- Bi3SbTe6 in Pm, 2D sheet, 1-layer-thick film: r2SCAN+rVV10 calculated electronic band gap 1.12 eV
- tantalum metal, film with its surfaces parallel to the (111) planes, ~10 Å thick, outermost Ta replaced by Au: DFT-LDA calculated electronic band gap 0.00 eV
- Y2ScInN4 (010) surface in C2/m, film 6.7 angstroms in thickness: GGA-PBEsol calculated electronic band gap 0.88 eV
- MnTiP2 in P-3m1: revTPSS calculated electronic band gap 0.00 eV
- cadmium(II) oxide (001) surface in Fm-3m, film 7.1 angstroms in thickness: DFT-LDA calculated electronic band gap 0.00 eV; vs expt.: CdO (Fm-3m): optical gap = 2.29 eV (polycrystal, direct, Burstein-shifted, electron concentration 0.9 to 1.6e20 cm-3, photocurrent quantum yield spectra)
- CdZrN2 in R-3m: HSE06@PBE calculated electronic band gap 2.93 eV
- TiPdSi2 in P21/m, (010) surface, 7.0 Å film: r2SCAN+rVV10 calculated electronic band gap 0.00 eV
- MgZnO2 in R3m: GGA-PBEsol calculated electronic band gap 1.36 eV; vs expt.: Mg0.5Zn0.5O (alloy): band gap = 4.5 eV (film)
- TiWAl (001) surface in Fmm2, film 7.0 angstroms in thickness: WC calculated electronic band gap 0.00 eV
- InGa3AlBP6 in P1: HSE06@PBE calculated electronic band gap 1.92 eV
- CaZn2Sb2 in P-3m1, (11-20) surface, 6.6 Å film: DFT-LDA calculated electronic band gap 0.29 eV; vs expt.: bulk CaZn2Sb2 (P-3m1): band gap = 0.26 eV (polycrystal, thermal gap from the Seebeck maximum)
- ordered Sr0.25Ca0.75 in Pm-3m: GGA-PBEsol calculated electronic band gap 0.00 eV
- 1T-niobium disulphide: rVV10 calculated electronic band gap 0.00 eV; vs expt.: NbS2 (P63/mmc): band gap = 0 eV (a metal, no gap)
- SiSSe in P3m1, 2D sheet, 1-layer-thick film: r2SCAN+rVV10 calculated electronic band gap 1.02 eV
- magnesium germanium nitride in R-3m: HSE06@PBE calculated electronic band gap 3.60 eV; vs expt.: MgGeN2 (Pna21): band gap = 4.28 eV (film, optical transmittance)
- Ag2PdO2 (100) surface in Immm, film 10.7 angstroms in thickness: GGA-PBEsol calculated electronic band gap 0.00 eV
- ordered Ge0.75Si0.25 (10-11) surface in R-3m, d_slab = 10.3 Å, hydrogen termination: GGA-PBEsol calculated electronic band gap 0.84 eV
- Na2TaNbO6 in R3: HSE06@PBE calculated electronic band gap 4.51 eV
- aluminium nitride (10-10) surface, film 13.5 angstroms in thickness: PBE+D4 calculated electronic band gap 2.75 eV; vs expt.: bulk AlN (P63mc): band gap = 6.0 eV (direct)
- ordered AlSe0.5S0.5 (100) surface in Pmn21, film 3.7 angstroms in thickness: GGA-PBE calculated electronic band gap 2.21 eV
- TiO2 in P6222: GW (G₀W₀@PBE) calculated electronic band gap 5.64 eV; vs expt.: TiO2 (phase not stated): band gap = 3.05 eV (above 800 K)
- W2MoO9 in P-3m1: GGA-PBE calculated electronic band gap 0.31 eV
- TiMoS4 in P-1: HSE03 calculated electronic band gap 0.00 eV
- tantalum(V) oxide (010) surface in Cmmm, film 19.5 angstroms in thickness: r²SCAN calculated electronic band gap 1.38 eV; vs expt.: bulk Ta2O5 (Amm2): band gap = 4.0 eV (powder, diffuse reflectance)
- ScZnAlO4 (11-20) surface in R3m, film 6.4 angstroms in thickness: GGA-PBEsol calculated electronic band gap 3.16 eV
- BiSbSTe2, sheet: GGA-PBE calculated electronic band gap 0.81 eV
- HfZrTi2O8 in C222: revPBE calculated electronic band gap 2.25 eV
- TiPtSe3Te in Cm, sheet, 2 layers: PBE+D3(BJ) calculated electronic band gap 0.00 eV
- gold, film with its surfaces parallel to the (111) planes, ~7 Å thick, outermost Au replaced by Ni: GGA-PBEsol calculated electronic band gap 0.00 eV
- Cd3HgZnSe5 in Cm: GLLB-SC calculated electronic band gap 0.94 eV
- zirconium(IV) bromide in P2/c: HSE06@PBE calculated electronic band gap 4.12 eV
- ordered Ta0.5Nb0.5N (010) surface in Imm2, film 8.6 angstroms in thickness: HSE (remark: doubtful: the step to a band edge, which was taken from another method's bands, may not hold here) calculated electronic band gap 0.00 eV